- Cu₂SiO₃ in Cmc2₁, orthorhombic: SevenNet-0 (machine-learned potential) (remark: doubtful; without LO-TO splitting) highest Γ-point phonon frequency 1092 cm⁻¹
- 27R-silicon carbide, ε_[1-100] = -3%, uniaxial: hybrid DFT (HSE06) theoretical Eg^dir 4.125 eV, total energy per atom referenced to zero strain 14.77 meV per atom, uniaxial stress σ (positive in tension) -15.38 GPa; vs experiment: unstrained SiC (3C, F-43m): smallest direct gap 6.0 eV (298 K)
- Cd₃MgSeTe₃ in R3m, rhombohedral: hybrid DFT (HSE06) theoretical Eg^dir 1.640 eV
- Sn₃CuO₄ in Pmm2, orthorhombic: hybrid DFT (HSE06) (remark: doubtful: it includes the strain energy of another functional's geometry) formation energy -0.96 eV atom⁻¹
- CuC₂NH₂I in P-1, triclinic: HSE06+D3 theoretical density 3.550 g/cm3, mean nearest-neighbour distance 1.480 Å, cell length a 4.159 Å, cell parameter along the b axis 7.161 Å, lattice parameter c 8.060 Å, mean I–neighbor distance (3 nearest neighbors) 2.640 Å; vs experiment: a = 4.148, b = 7.078, c = 8.049 Å (single crystal, single-crystal X-ray diffraction, on the paper's own axes)
- Rh2O3(II)-type indium oxide, -3% biaxial strain parallel to (010): GLLB-SC theoretical Eg^dir 2.840 eV; vs experiment: unstrained In2O3 (Ia-3): optical gap 3.7 eV
- Ge₃Si₂ in R-3m, rhombohedral, +1.5% biaxial strain parallel to (0001): DFT (r2SCAN) cell length a 4.000 Å, lattice parameter c 48.00 Å, theoretical density 4.104 g/cm3, mean nearest-neighbour distance 2.415 Å, shortest Ge nearest-neighbour distance 2.399 Å, distance from Ge to its farthest first-shell neighbor 2.453 Å
- Ba2Pd2Si3Ge3 in C2: PET-OMat-S (machine-learned potential) formation energy -0.50 eV atom⁻¹
- V₂ZrS₄Se₂ in P-3m1, trigonal, -2.25% biaxial strain parallel to (0001): PBEsol+DMFT theoretical E_gap 0.00 eV
- InLaC in P4/nmm, tetragonal, lattice fixed to that of LaInO: DFT-LDA (remark: doubtful) density of states N(E) averaged over approximately EF ± 0.2 eV 0.830 states/eV per atom
- LiY₃La₂S₈ in P1, triclinic: r2SCAN+SOC conduction-band effective mass 0.75 m_0
- Cu₂V₄CN in P-3m1, trigonal: DFT (PBEsol) V/N 11.0 Å^3/atom